Computed values

PBEsol predicts that In3Ga2As4Sb in R3m has a volume of 27.2 Å³ per atom.

As measured, Zr2Ni0.5Fe0.5 (alloy, I4/mcm) has a Debye temperature of 232 K (calorimetric, T^3 term of low-temperature heat capacity in 9 T). EAM (force field) gives Zr4FeNi in P4/mmm an elastic constant C44 of 75.10 GPa, a Poisson's ratio (Hill average) of 0.336, a longitudinal speed of sound in a polycrystal of 4.929 km/s, a transverse speed of sound in a polycrystal of 2.449 km/s and an elastic Debye temperature of 312.2 K.

rVV10 gives SnZrS$_3$Se in Cm, #8 a density of states within about 0.2 eV of the Fermi level of 0.164 states/eV per atom, a shear modulus (Hill average) of 17.39 GPa, a Young's modulus (Hill average) of 44.63 GPa and a Poisson's ratio (Hill average) of 0.283.

r2SCAN+rVV10 predicts that NbCoMo$_4$ in Cmmm, #65 (in the unit cell of NbWMo$_4$) has a magnetic moment of 0.40 μB per atom.

r²SCAN predicts that NiPtAl$_2$ in P4/mmm, #123 (-1.6% strain applied along the [001] axis) has a density of states within about 0.2 eV of the Fermi level of 0.389 states/eV per atom, a mean Fermi velocity of 7.073 10⁵ m/s, an energy relative to the unstrained cell of 0.904 meV/atom and a uniaxial stress, positive in tension of -0.770 GPa.

TPSS predicts that MgBeSnPbP2As2 in P1 (remark: doubtful: the gap is so narrow that the bands may be crossed or inverted) has a calculated band gap of 0.10 eV.

r²SCAN predicts that MgZnSe$_2$ in Pmn2$_1$, #31 (in the unit cell of MgCdSe$_2$) has a lowest optical phonon at the zone centre (negative if imaginary) of -25.92 cm⁻¹.

r2SCAN+SOC predicts that Sn$_6$Se$_2$TeS$_3$ in C2, #5 (remark: doubtful: the cell and its end members may not have kept one structure) has an energy of mixing from Sn3SeTe2 and Sn3SeS2 in the Immm structure of 3.911 meV/atom.

HSE06 predicts that Sn5C4Ge in I-4m2 has a calculated band gap of 0.00 eV.

LDA predicts that Ca$_2$La$_4$Hf$_2$ON in I4/mmm, #139 has a density of states within about 0.2 eV of the Fermi level of 1.254 states/eV per atom.

HISS predicts that TiIr$_2$In in I4/mmm, #139 (in the unit cell of HfIr$_2$In) has a density of states within about 0.2 eV of the Fermi level of 0.218 states/eV per atom and a mean Fermi velocity of 8.716 10⁵ m/s.

WC predicts that Ta$_2$NbSi in Ama2, #40 has a calculated band gap of 0.00 eV.

r²SCAN predicts that In$_2$GaTe$_2$Se in P$\bar{3}$m1, #164 has a lattice constant a of 4.235 Å, a lattice constant c of 10.37 Å, a density of 6.531 g/cm³, a mean distance to the nearest neighbour of 2.970 Å, a shortest distance from In to its first shell of neighbours of 2.960 Å and a longest distance from In to its first shell of neighbours of 3.044 Å.

In experiments on Se (rhombohedral (Se6 rings), R-3) at ambient pressure, the band gap is 1.9 eV. LDA gives cyclohexaselenium (selenium) (external pressure of 4 GPa) a calculated band gap of 0.35 eV.

HSE06 gives LaCoP in I4$_1$md, #109 (remark: without LO-TO splitting) a highest zone-center phonon of 307 cm⁻¹.

r²SCAN gives Ti$_4$GeC$_2$P in P$\bar{6}$m2, #187 a formation energy of -1.05 eV per atom.

Experiment gives unstrained ZrS3 (ZrSe3 type, P21/m) a smallest direct gap of 2.57 eV (single crystal, E perpendicular to b, optical absorption). HSE06+D3 predicts that ZrS3 in P21/m (+1% uniaxial strain along [100]) has a calculated smallest direct gap of 2.017 eV, an energy relative to the unstrained cell of 0.563 meV/atom and a uniaxial stress, positive in tension of 0.969 GPa.

PBEsol gives Cu$_2$Ga$_2$Se$_3$S in C2, #5 (external pressure of 1 GPa) a lowest optical phonon at the zone centre (negative if imaginary) of 63.66 cm⁻¹.

Experimentally, MgTiO3 (R-3) has a volume of 10.26 Å³/atom (diffraction). r²SCAN gives magnesium titanate in R32, #155 a volume of 10.7 Å³ per atom.

HSE06 predicts that CuAgB$_2$S$_4$ in I$\bar{4}$, #82 has a volume of 15.2 Å³ per atom.

PBEsol predicts that Ni$_3$Cu in P4/mmm, #123 has a formation energy of 0.02 eV per atom.

PBEsol gives CsRbHgGeSe$_4$ in I222, #23 a volume of 30.3 Å³ per atom.

As measured, unstrained CsPbCO3F (P-6m2) has a volume of 18.35 Å³/atom (293 K, diffraction). HSE06 predicts that CsPbCO$_3$F in P$\bar{6}$m2, #187 (under biaxial strain of +1% in the (0001) plane) has a volume of 18.6 Å³ per atom.

PBEsol predicts that bismuth oxyselenide in I4/mmm, #139 (+1.5% strain applied along the [001] axis) has an energy relative to the unstrained cell of 1.201 meV/atom and a uniaxial stress, positive in tension of 1.577 GPa.

PBEsol0 predicts that LiTlZrF6 in P312 (-1.5% biaxial strain in the (0001) plane) has a calculated band gap of 7.42 eV.

PBEsol gives Sr$_2$In$_3$Sn in Cm, #8 a formation energy of -0.51 eV per atom.

LDA gives W$_2$Rh$_3$Zn in P4/mmm, #123 a formation energy of -0.33 eV per atom.

PET-MAD-S 1.6 (machine-learned potential) gives CaMgS$_2$ in P4/mmm, #123 an elastic constant C44 of 40.46 GPa, a Poisson's ratio (Hill average) of 0.221, a longitudinal speed of sound in a polycrystal of 7.066 km/s, a transverse speed of sound in a polycrystal of 4.230 km/s and an elastic Debye temperature of 508.4 K.

r²SCAN predicts that Nb3AsP2 in Fdd2 has a formation energy of -0.99 eV per atom.

PBEsol predicts that CsGeTlCl$_6$ in P312, #149 has a formation energy of -1.10 eV per atom.

PBEsol predicts that zirconium germanate in Cmmm, #65 has a transverse speed of sound in a polycrystal of 4.348 km/s and an elastic Debye temperature of 646.6 K.

HSE06 predicts that SiGe in R3, #146 (external pressure of 5 GPa) has a density of states within about 0.2 eV of the Fermi level of 0.046 states/eV per atom.